HSE06 predicts that Au3V (P4/mmm, tetragonal) (remark: not the ground state; doubtful) has a volume of 16.4 Å³ per atom.

PBEsol gives ZnIrMg (Imma, orthorhombic) a volume of 15.5 Å³ per atom.

MACE-MPA-0 (machine-learned potential) predicts that rhombohedral barium titanate has a volume of 13.5 Å³ per atom. Experiment gives BaTiO3 (R3m) a volume of 12.84 Å³/atom (diffraction).

MS-PBEl gives Sc2CoAg (P4/mmm) a volume of 18.1 Å³ per atom.

SCAN+rVV10 gives Ge3SiO8 (Cmmm) a volume of 8.9 Å³ per atom.

r²SCAN predicts that Ni2PtFeN (P4/mmm, tetragonal) (remark: not the ground state; doubtful) has a volume of 11.0 Å³ per atom.

r2SCAN+D3(BJ) gives pyrite-type SiN2 (ε_[110] = +1%, uniaxial) a volume of 7.3 Å³ per atom.

HSE03 gives In8TaHf3 (I4/mmm, tetragonal) a volume of 23.0 Å³ per atom.

LDA gives ordered In0.5Ga0.5As (Cmmm, orthorhombic) a volume of 26.5 Å³ per atom.

non-SCC DFTB (tight binding) predicts that 27R-SiC (R3m) (-3% uniaxial strain along [1-100]) has a volume of 10.3 Å³ per atom. In experiments on unstrained SiC (27-layer polytype, R3m), the volume is 10.34 Å³/atom (diffraction).

HSE06 predicts that SrZnHgAl2 (Cmcm) has a volume of 22.2 Å³ per atom.

r²SCAN predicts that Cu5Pd3 (Cmmm, orthorhombic) (ε_[001] = +0.8%, uniaxial) has a volume of 12.9 Å³ per atom.

r²SCAN gives spinel cadmium gallate a volume of 11.4 Å³ per atom.

r²SCAN predicts that AlIn2AsSb2 (P3m1, trigonal) (+2% isotropic strain within the (0001) plane) has a volume of 31.9 Å³ per atom.

TM gives PbSn2Si (P-6m2, hexagonal) (remark: doubtful: the cell isn't fully relaxed) a volume of 31.8 Å³ per atom.

SevenNet-l3i5 (machine-learned potential) gives Ni5Ge (Cmmm, orthorhombic) a volume of 11.2 Å³ per atom.